Computed values

[r2SCAN+rVV10] WMoS4 [R3m]: electron effective mass m* = 0.60 m₀
[PBEsol] rutile TiO2 [P42/mnm]: V/N = 10 A^3/atom; vs expt.: volume 10.41 Å³/atom (diffraction)
[r²SCAN] MoTe2 (molybdenum telluride), two-dimensional crystal, +1.5% in-plane uniaxial strain perpendicular to the shortest lattice vector: electronic DOS in a window of about ±0.2 eV centered on the Fermi energy = 0.216 states/eV per atom
[PET-OMAD-S (machine-learned potential)] InAlO3 [P63/mmc], -1% biaxial strain in the (10-10) plane (remark: without LO-TO splitting): highest Γ-point phonon frequency = 772 1/cm
[SevenNet-0 (machine-learned potential)] thiospinel Ir2CuS4: V/N = 18 A^3/atom; vs expt.: volume 17.05 Å³/atom (295 K, diffraction)
[PBE] orthorhombic In3P2As [#21], +1.5% [010] uniaxial strain, lateral dimensions fixed: average distance from each atom to its closest neighbor = 2.613 Å, shortest bond length from In to its first coordination sphere = 2.600 Å, longest In bond length in the first coordination shell = 2.670 Å
[r²SCAN] orthorhombic Mn2SeSO8 [#38], +1% equibiaxial strain in (001): V/N = 13 A^3/atom
[r²SCAN] tetragonal Ag6InSi (silver indium silicide) [#123], +0.5% equibiaxial strain in (001): calculated band gap = 0.0 eV